LaPtIn (P-62m): theory against experiment

### Lattice constant c
| source | value | notes |
|---|---|---|
| lab | 4.133 Å | hexagonal ZrNiAl-type, 300 K, powder XRD |
| r2SCAN | 4.18 Å | calculated |
| PBE | 4.199 Å | calculated |

### Lattice constant a
| source | value | notes |
|---|---|---|
| lab | 7.699 Å | hexagonal ZrNiAl-type, 300 K, powder XRD |
| r2SCAN | 7.725 Å | calculated |
| PBE | 7.763 Å | calculated |

### Band gap
| source | value | notes |
|---|---|---|
| lab | 0 eV | a metal, no gap |
| PW91 | 0.00 eV | calculated |
| rev-vdW-DF2 | 0.00 eV | calculated |
| r2SCAN | 0.00 eV | calculated |
| r²SCAN+rVV10 | 0.00 eV | calculated |
| LDA | 0.00 eV | calculated |
| HSE06 | 0.00 eV | calculated |
| TPSS | 0.00 eV | calculated |
| PBE | 0.00 eV | calculated |
| PBEsol | 0.00 eV | calculated |
| r²SCAN+SOC | 0.00 eV | calculated |